{"formula": "WCu5", "sg": "Amm2", "case": "-4.5% biaxial strain in the (100) plane", "xc": "PBEsol", "cell volume per atom [Å³ per atom]": 12}
{"formula": "tetragonal CdPbSeTe", "sg": "#129", "case": "at p = 3 GPa", "xc": "MACE-MPA-0 (machine-learned potential)", "cell volume per atom [Å³ per atom]": 28}
{"formula": "orthorhombic MgZrPd₂", "sg": "#65", "xc": "r²SCAN", "cell volume per atom [Å³ per atom]": 17}
{"formula": "tetragonal FeCo₂Ga₃", "sg": "#123", "case": "biaxially strained by +1% in the (001) plane", "xc": "SevenNet-0 (machine-learned potential)", "cell volume per atom [Å³ per atom]": 12}
{"formula": "triclinic C₁₀H₁₀Au₂Cl₂N₂S₂", "sg": "#2", "xc": "rVV10", "cell volume per atom [Å³ per atom]": 13}
{"formula": "monoclinic Ge₆Si₅C₃", "sg": "#8", "case": "[001] axis strained uniaxially by -2%", "xc": "r²SCAN", "cell volume per atom [Å³ per atom]": 16}
{"formula": "rhombohedral Pd₂NiGe₄", "sg": "#166", "xc": "SevenNet-l3i5 (machine-learned potential)", "cell volume per atom [Å³ per atom]": 17}
{"formula": "Z-phase NbCrN", "xc": "MACE-MPA-0 (machine-learned potential)", "cell volume per atom [Å³ per atom]": 11, "lab value": "volume 11.36 Å³/atom (diffraction)"}
{"formula": "monoclinic C₁₁H₇N", "sg": "#4", "xc": "r2SCAN+D4", "remark": "doubtful: the cell isn't fully relaxed", "cell volume per atom [Å³ per atom]": 10, "lab value": "volume 10.20 Å³/atom (100 K, diffraction)"}
{"formula": "orthorhombic YMnC₂", "sg": "#63", "case": "udud magnetic order", "xc": "PBEsol", "cell volume per atom [Å³ per atom]": 12}
{"formula": "monoclinic LiFeI₄", "sg": "#10", "case": "ferromagnetic", "xc": "rev-vdW-DF2", "cell volume per atom [Å³ per atom]": 31}
{"formula": "monoclinic Zn₂Al₂N₂SO", "sg": "#6", "xc": "r²SCAN", "cell volume per atom [Å³ per atom]": 13}
{"formula": "B2 PdAl", "sg": "#221", "xc": "HISS", "cell volume per atom [Å³ per atom]": 14}
{"formula": "orthorhombic Ba₂IrPtIn₄", "sg": "#38", "case": "[010] axis strained uniaxially by +1%", "xc": "r²SCAN", "cell volume per atom [Å³ per atom]": 27}
{"formula": "β-HgS", "xc": "LDA", "cell volume per atom [Å³ per atom]": 24, "lab value": "volume 25.05 Å³/atom (diffraction)"}
{"formula": "tetragonal MnFe₃Pd", "sg": "#107", "xc": "PBEsol", "cell volume per atom [Å³ per atom]": 12}
{"formula": "cubic CrCo", "sg": "#221", "xc": "r²SCAN", "remark": "doubtful", "cell volume per atom [Å³ per atom]": 12}
{"formula": "NpAsS", "sg": "P4/nmm", "case": "+1.5% biaxial strain in the (001) plane", "xc": "PET-OMat-S (machine-learned potential)", "cell volume per atom [Å³ per atom]": 21}
{"formula": "tetragonal Hf₄CoNi₃Ge₄", "sg": "#121", "case": "biaxially strained by -2% in the (001) plane", "xc": "PET-OMat-S (machine-learned potential)", "cell volume per atom [Å³ per atom]": 15}
{"formula": "K2NiF4-type Ca₂GeO₄", "sg": "#139", "case": "biaxially strained by +1.5% in the (100) plane", "xc": "r²SCAN", "cell volume per atom [Å³ per atom]": 12, "lab value": "unstrained Ca2GeO4 (Pnma): volume 14.46 Å³/atom (295 K, diffraction)"}
{"formula": "cubic Y₂AuMg", "sg": "#225", "case": "biaxially strained by -1% in the (111) plane", "xc": "r²SCAN", "cell volume per atom [Å³ per atom]": 24}
{"formula": "CTe2", "sg": "R-3m", "xc": "r2SCAN+D3(BJ)", "cell volume per atom [Å³ per atom]": 36}
{"formula": "cubic KMnCl₃", "case": "biaxially strained by -3% in the (111) plane", "xc": "HSE06", "cell volume per atom [Å³ per atom]": 25}
{"formula": "hexagonal LuScH₂Br₄", "sg": "#174", "xc": "HSE06+D3", "cell volume per atom [Å³ per atom]": 21}